Calculated properties

With r2SCAN+SOC, we obtain for Al2NP (space group P3m1, No. 156) (remark: doubtful: it includes the strain energy of another functional's geometry) a formation energy of -0.54 eV/atom.
Calculations on L10 FeNi (+1.6% [001] uniaxial strain, lateral dimensions fixed) with SevenNet-0 (machine-learned potential) (remark: without LO-TO splitting) yield a highest zone-center phonon of 280 cm-1.
Calculations on HfZrSnSe6 (space group P3m1) with DFT (PBE) yield a theoretical smallest direct gap of 0.925 eV.
In experiments on unstrained Na4O4Sn (P-1), the volume is 15.05 Å³/atom (293 K, diffraction). Calculations on Na4O4Sn (space group P-1, No. 2) (-1% strain applied along the [001] axis) with PET-MAD-S 1.6+D3(BJ) (machine-learned potential) yield a volume of 14.5 Å³/atom.
With DFT-LDA, we obtain for MgPbSn (space group Fmmm) a density of states within about 0.2 eV of the Fermi level of 0.454 states/eV per atom.
Calculations on NbW (space group Cmmm, No. 65) with RPBE yield a density of states within about 0.2 eV of the Fermi level of 0.655 states/eV per atom.
Calculations on N2OTi2 (space group I4/mmm, No. 139) with SevenNet-l3i5 (machine-learned potential) (remark: without LO-TO splitting) yield a highest zone-center phonon of 693 cm-1.
Calculations on AuGaO3 (space group C2/c) with SevenNet-l3i5 (machine-learned potential) yield a formation energy of -0.81 eV/atom.
With PET-OMat-S (machine-learned potential), we obtain for Ga2AlN3 (space group R3) (+1.2% biaxial strain in the (0001) plane) an energy relative to the unstrained cell of 4.288 meV/atom and a mean in-plane stress, positive in tension of 4.873 GPa.
Calculations on Cu3Ni (space group R-3m, No. 166) ((0001) biaxial strain, ε = -2%) with CHGNet 0.3.0 (machine-learned potential) yield a volume of 11.3 Å³/atom.
With DFT (PBEsol), we obtain for CdSSeZn (space group P3m1, No. 156) ((0001) biaxial strain, ε = -3%) a volume of 22.6 Å³/atom.
With GFN1-xTB (tight binding), we obtain for AlGa3N4 (space group P3m1, No. 156) ((10-10) biaxial strain, ε = -0.5%) an energy relative to the unstrained cell of 0.390 meV/atom and a mean in-plane stress, positive in tension of -0.996 GPa.
Calculations on CrB-type YSi (space group Cmcm) with DFT (PBE) yield a density of states within about 0.2 eV of the Fermi level of 0.529 states/eV per atom and a mean Fermi velocity of 4.313 10⁵ m/s.
Calculations on B2In2PSb3 (space group P3m1, No. 156) with PET-OMAD-S (machine-learned potential) yield a formation energy of 0.28 eV/atom.
Calculations on RhPt2Ni (space group P3m1) (on the lattice of RhCo2Ni) with DFT (r2SCAN) yield a theoretical band gap of 0.00 eV.
With DFT (PBE), we obtain for Sn2Ge2C (space group Cm) a formation energy of 0.50 eV/atom.
With DFT (PBE), we obtain for LuNi4Sn (space group F-43m, No. 216) ((001) biaxial strain, ε = +1.5%) a density of 10.09 g/cm³, a mean distance to the nearest neighbour of 2.602 Å, a shortest distance from Ni to its first shell of neighbours of 2.467 Å, a longest distance from Ni to its first shell of neighbours of 2.521 Å and a strain normal to the (001) plane of -1.740 %.
With DFT (PBE), we obtain for Ge2N3Na (space group Cmc2_1, No. 36) (-2.25% [010] uniaxial strain, lateral dimensions fixed) a mean distance to the nearest neighbour of 1.917 Å, a shortest distance from Ge to its first shell of neighbours of 1.808 Å and a longest distance from Ge to its first shell of neighbours of 1.888 Å.
Calculations on CoSe (space group P6_3/mmc, No. 194) (external pressure of 2 GPa) with vdW-DF-C09 (remark: without LO-TO splitting) yield a highest zone-center phonon of 224 cm-1.
Calculations on Fe7Ru (space group P-6m2) (at 4 GPa) with DFT (PBEsol) yield a density of states within about 0.2 eV of the Fermi level of 1.109 states/eV per atom.
Calculations on O4SnTe (space group Cmmm, No. 65) with HSE06@PBE yield a theoretical smallest direct gap of 2.640 eV.
Calculations on AuZn (space group Pm-3m, No. 221) (using the MnZn cell parameters) with DFT (PBEsol) (remark: without LO-TO splitting) yield a highest zone-center phonon of 235 cm-1.
Calculations on chalcopyrite InLiTe2 with DFT (r2SCAN) yield a volume of 33.3 Å³/atom.
Calculations on O6TiZn2Zr (space group R3, No. 146) with DFT (PBEsol) yield a formation energy of -2.50 eV/atom.